Calculated properties

| formula | symmetry | expt. | theory | remark | ΔEf [eV per atom] |
|---|---|---|---|---|---|
| rhombohedral WVN | R3m, #160 | - | DFT (r2SCAN) | - | -0.54 |
| trigonal IrCuAl | P3m1, #156 | - | DFT-PBE | doubtful: it includes the strain energy of another functional's geometry | -0.19 |
| powellite (CaMoO₄) | - | formation enthalpy = -1545 kJ/mol, or -2.668 eV/atom (298.15 K, solution calorimetry and solubility) | RPBE | doubtful: it includes the strain energy of another functional's geometry | -2.47 |
| cubic HfNiSi | F-43m, #216 | - | DFT-PBEsol | - | -0.86 |
| cristobalite-type BAsO₄ | I-4, #82 | - | DFT-PBEsol | - | -1.68 |
| orthorhombic WMoCSi | Pmm2, #25 | - | DFT (r2SCAN) | - | 0.04 |
| tetragonal BeSTe₄ | I-4, #82 | - | DFT-PBEsol | - | 0.10 |
| tetragonal CdPbSe₂ | P-4m2, #115 | - | DFT-PBEsol | - | -0.38 |
| trigonal ScInN₂ | P3m1, #156 | - | PET-OMat-S (machine-learned potential) | - | -0.85 |
| tetragonal ZrVN | P4/nmm, #129 | - | DFT-PBEsol | - | -1.33 |
| Ca3MgO4 | Pm-3m | - | DFT-PBEsol | - | -2.90 |
| trigonal WMoGe | P3m1, #156 | - | DFT-PBE | doubtful: it includes the strain energy of another functional's geometry | 0.34 |
| tetragonal RuRhAl₂ | P4/mmm, #123 | - | DFT-PBE | - | -0.87 |
| tetragonal Hf₂ZrTiN₄ | P4mm, #99 | - | DFT (r2SCAN) | - | -1.89 |
| trigonal Mo₂NbCN₂ | P3m1, #156 | - | DFT-PBEsol | - | -0.64 |
| tetragonal AgMo | P4/nmm, #129 | - | MS2 | - | 0.43 |
| Heusler TiCu2In | Fm-3m | - | PET-OMAD-S (machine-learned potential) | - | -0.15 |
| cubic Ru₃Rh | Pm-3m, #221 | - | MACE-MPA-0 (machine-learned potential) | - | 0.09 |
| trigonal TaVC | P3m1, #156 | - | TPSS | doubtful: it includes the strain energy of another functional's geometry | -0.56 |
| hexagonal HfNbN₂ | P-6m2, #187 | - | DFT (LDA) | - | -1.85 |
| moissanite-6H (SiC) | - | formation enthalpy = -65.2 kJ/mol (6H, 298 K) | DFT-PBEsol | - | -0.27 |
| AlB2-type TiB₂ | P6/mmm, #191 | formation enthalpy = -323.8 kJ/mol, or -1.119 eV/atom (298 K) | DFT (r2SCAN) | - | -1.12 |
| K7LiS4 | P-43m | - | DFT-PBEsol | - | -1.04 |
| tetragonal NbRuPtTi | P4mm, #99 | - | DFT (r2SCAN) | - | -0.66 |
| cubic TlO₄Cl | F-43m, #216 | TlO4Cl (orthorhombic, Pnma): formation enthalpy = -138 kJ/mol (298 K) | MACE-MPA-0 (machine-learned potential) | - | -0.42 |
| tetragonal In₂AlP₂As | I-4m2, #119 | - | DFT (LDA) | - | -0.33 |
| hexagonal KSnSb | P6₃mc, #186 | - | rev-vdW-DF2 | - | -0.36 |
| hexagonal LiAgGe | P6₃/mmc, #194 | - | PBE+D3(BJ) | - | -0.20 |
| rhombohedral BaSi₂ | R-3m, #166 | BaSi2 (Pnma): formation enthalpy = -36.6 kcal/mol (298 K) | DFT-PBE | - | -0.23 |
| cubic Cs₂AgSbCl₆ | - | - | DFT (r2SCAN) | - | -1.51 |
| hexagonal Nb₂HfC | P6₃/mmc, #194 | - | PET-MAD-S 1.6 (machine-learned potential) | - | -0.43 |
| CaP6 | Pm-3m | - | MACE-MPA-0 (machine-learned potential) | - | 0.52 |